Simulation summary

trigonal V3WS4Te4 (space group P3m1, No. 156) was studied in r2SCAN+rVV10, where its total magnetic moment per atom equals 0.27 μ_B/atom.
ZrSi2O6 (space group C2) was studied in GGA-PBEsol, where its cell volume per atom equals 15.6 Å³/atom.
cubic AlCu2Ru (space group F-43m, No. 216) was studied in LAK, where its cell volume per atom equals 13.1 Å³/atom.
Within GGA-PBEsol, monoclinic Bi3Se4Br (space group C2/m, No. 12) (ε_[010] = +0.8%, uniaxial) is found to have an a-axis length of 20.37 Å, a lattice constant b of 4.090 Å, a cell parameter along the c axis of 11.94 Å, a ρ of 7.547 g/cm3, an average nearest-neighbor distance ⟨dNN⟩ of 2.812 Å and a smallest first-neighbour distance of selenium of 2.722 Å.
tetragonal Al4RhPt (space group P4/mmm, No. 123) (ε_[100] = +3%, uniaxial) was studied in GGA-PBEsol, where its D(E) averaged from about 0.2 eV below to about 0.2 eV above EF equals 0.414 states/eV per atom, its strain energy Es equals 10.75 meV per atom and its σ_uniaxial (tensile > 0) equals 6.492 GPa.
Within LAK, orthorhombic Pd5Pt4Fe2Mn (space group Pmmm, No. 47) is found to have a total magnetic moment per atom of 1.20 μ_B/atom.
Eu6Os7Ga16 (space group Fm-3m) was studied in PBE+U, where its total magnetic moment per atom equals 1.47 μ_B/atom.
monoclinic AlIn2Cu3O6 (space group C2/m, No. 12) (ε_[100] = +1%, uniaxial) was studied in optB88-vdW, where its electron effective mass equals 0.43 m₀.
Within r2SCAN+D3(BJ), trigonal Sn2TiSSe5 (space group P3m1, No. 156) (ε_[11-20] = +3%, uniaxial) (remark: doubtful: the cells may differ in a second way, such as a distortion that only some of them made, so their differences needn't come from the stated change) is found to have an average nearest-neighbor distance ⟨dNN⟩ of 2.614 Å and a smallest first-neighbour distance of selenium of 2.559 Å.
Measurements on unstrained WMoS4 (alloy, P63/mmc) find a band gap of 1.4 eV (photoluminescence at ambient conditions). WMoS4 (space group P-6m2) (-1% uniaxial strain along [1-100]) was studied in PBE0@PBE, where its theoretical electronic band gap equals 1.96 eV.
W3H8 (space group Cmmm) was studied in PET-OMAD-S (machine-learned potential) (remark: without LO-TO splitting), where its ω_max(Γ) equals 2373 cm-1.
KLaZr2O6 (space group I-42m) (-1.2% biaxial strain in the (001) plane) was studied in r²SCAN, where its perpendicular strain ε⊥ along the (001) normal equals 0.831 %.